Simulation summary

With PET-MAD-S 1.6 (machine-learned potential), we obtain for Cd2Zn3 (P-3m1) (remark: doubtful: the cell is unstable against strain in DFT) a single-crystal elastic constant C11 of 82.26 GPa, a single-crystal elastic constant C12 of 56.27 GPa, a single-crystal elastic constant C13 of 41.21 GPa, a single-crystal elastic constant C33 of 112.0 GPa and a single-crystal elastic constant C44 of -23.65 GPa.
Calculations on ZnGaYLa (#216) with PBEsol (remark: without LO-TO splitting) yield a highest phonon wavenumber at q = 0 (without LO–TO splitting) of 144 cm^-1.
Calculations on Au2Ag2CaSrSi4 (#21) with LDA yield a heat of formation of -0.49 eV/atom.
Calculations on AlCrF6 (#148) with HSE06 yield a frequency of the lowest Γ-point optical mode (negative values denote imaginary frequencies) of 101.5 cm^-1.
With HSE06, we obtain for TiCaB4 (#191) (remark: without LO-TO splitting) a highest phonon wavenumber at q = 0 (without LO–TO splitting) of 837 cm^-1.
Calculations on SiAs (#107) with PET-OMat-S (machine-learned potential) (remark: without LO-TO splitting) yield a highest phonon wavenumber at q = 0 (without LO–TO splitting) of 342 cm^-1.
With PET-OMat-S (machine-learned potential), we obtain for ZnPt2Y (#123) a frequency of the lowest Γ-point optical mode (negative values denote imaginary frequencies) of 48.93 cm^-1.
Calculations on MgZnO2 (R-3m) (+1.6% uniaxial strain along [0001]) with MVS yield a calculated direct band gap of 3.115 eV. In experiments on MgZnO2 (alloy, P63mc), the band gap is 4.5 eV (film).
With PBEsol, we obtain for Ga3InAs2SbP (#6) a modulus of rigidity (Hill average) of 34.15 GPa, a VRH-averaged elastic modulus E of 86.46 GPa, a maximum phonon frequency at Γ (simulation cell) of 317.6 cm^-1, a formation energy referenced to the Amm2 phases of InGa3As2Sb2 and InGa3As2P2 of 23.97 meV atom⁻¹, an isotropic Poisson ratio (VRH) of 0.266 and an empirically predicted hardness HV of 5.157 GPa.
With PBEsol, we obtain for BaGaAlS4 (P4/nbm) a calculated direct band gap of 2.889 eV.
Calculations on Al4GaN5 (#87) (+1.5% [001] uniaxial strain) with HSE06 yield a calculated Eg of 4.66 eV.
Calculations on Sr2ZnNBi (P21/m) with PBEsol (remark: doubtful: the gap is so narrow that the bands may be crossed or inverted) yield a calculated direct band gap of 0.110 eV.
With r²SCAN+D4, we obtain for Zn3Hg4CdTe8 (#156) a heat of formation of -0.33 eV/atom.
With PBEsol, we obtain for CdCa2TeO6 (#146) a single-crystal elastic constant C33 of 128.7 GPa, a single-crystal elastic constant C44 of 39.45 GPa, an isotropic Poisson ratio (VRH) of 0.334, a polycrystalline longitudinal sound velocity of 5.708 km s⁻¹, a polycrystalline transverse sound velocity of 2.849 km s⁻¹ and a Debye temperature derived from elastic moduli of 403.1 K.
Calculations on CdLa2Ba (#99) with PBEsol yield a heat of formation of -0.10 eV/atom.
With r2SCAN, we obtain for Na5KH4F2 (#8) a heat of formation of -1.14 eV/atom.